1. stishovite (silicon(IV) oxide) (P42/mnm, #136), (100)-oriented surface, d_slab = 6.3 Å: HSE06@PBE theoretical smallest direct gap 6.674 eV; vs observed: bulk SiO2 (P42/mnm): optical gap 8.75 eV (single crystal, 290 K, optical absorption threshold)
2. monoclinic ordered InTe0.5Se0.5 (Cm, #8), 2D slab, 1-layer slab: HSE06@PBE theoretical smallest direct gap 2.156 eV
3. trigonal ordered Mg0.25Zn0.75O (P3m1, #156): HSE06@PBE theoretical smallest direct gap 3.088 eV; vs observed: Mg0.25Zn0.75O (alloy, P63mc): band gap 3.83 eV (film, optical absorption)
4. trigonal ordered In0.5Ga0.5Se (P3m1, #156), 2D slab, thickness of 2 layers: HSE06 hybrid DFT theoretical smallest direct gap 1.895 eV
5. rhombohedral ordered ZnS0.5Te0.5 (R3m, #160): PBE0@PBE theoretical smallest direct gap 1.897 eV
6. zhangpeishanite (BaFCl), (100)-oriented surface, d_slab = 8.9 Å: HSE06@PBE theoretical smallest direct gap 6.362 eV
7. trigonal platinum disulphide (P-3m1, #164): optB88-vdW (remark: doubtful: it relaxed to a cell whose proportions differ from the given one's by over 8%) theoretical smallest direct gap 0.855 eV
8. β-GaSe (P63/mmc), sheet, 3 layers: HSE06@PBE theoretical smallest direct gap 2.028 eV; vs observed: bulk GaSe (P63/mmc): smallest direct gap 1.97 eV (powder, diffuse reflectance)